{"compound": "PrNpO4", "space_group": "R-3m", "method": "r2SCAN meta-GGA", "V/N [A^3/atom]": 13.7}
{"compound": "Sr2Ni3PtSb4", "space_group": "P-4m2", "method": "r2SCAN meta-GGA", "V/N [A^3/atom]": 21.3}
{"compound": "NaTaSeS", "space_group": "P63mc", "method": "r2SCAN meta-GGA", "V/N [A^3/atom]": 18.9}
{"compound": "K3Cr(CN)6", "space_group": "P21/c", "method": "r2SCAN meta-GGA", "V/N [A^3/atom]": 19.1, "measured": "K3Cr(CN)6 (P-1): volume = 18.93 Å³/atom (diffraction)"}